crystal; symmetry; case; theory; remark; result; measured
lead monoxide; I4/m; -; vdW-DF2; -; volume 25.4 Å³ per atom; PbO (P4/nmm): volume 19.64 Å³/atom (diffraction)
Be3Hg2Se3Te2; Cm; -; PBEsol; -; energy of formation -0.37 eV per atom; -
ordered AgCl0.75Br0.25; I-42m; +1.5% uniaxial strain along [001]; r²SCAN+D3(BJ)-ATM; -; volume 27.2 Å³ per atom; -
Ta2NiAu; P4mm; -; r2SCAN; -; energy of formation -0.16 eV per atom; -
intermetallic Sr2Ir3Rh; R-3m; -; PBEsol; -; volume 18.5 Å³ per atom; -
scandium indium gallium nitride Sc3InGa2N6; P3m1; -; LDA; doubtful: it includes the strain energy of another functional's geometry; energy of formation -1.26 eV per atom; -
AlN; Fm-3m; +0.5% biaxial strain in the (001) plane; r2SCAN; -; volume 8.3 Å³ per atom; unstrained AlN (P63mc): volume 10.43 Å³/atom (diffraction)
intermetallic Cu5Bi; C2/m; -; PBEsol; -; mean distance from the Bi site to its 12 nearest neighbours 2.774 Å; -
selenium disulfide; C2; +1.5% uniaxial strain along [010]; DD-RSH-CAM; -; computed smallest direct gap 3.057 eV; -
Cs2RbAuC4N4; Cc; -; HISS+SOC; -; mean electron mass 1.33 electron masses; -
Cs4TlCl5; I4; +2.4% uniaxial strain along [100]; r²SCAN+SOC; -; "energy relative to the unstrained cell 1.362 meV/atom; uniaxial stress, positive in tension 0.446 GPa"; -
Cd2SnSiBi4; I-42m; -; MACE-MPA-0 (machine-learned potential); -; volume 37.0 Å³ per atom; -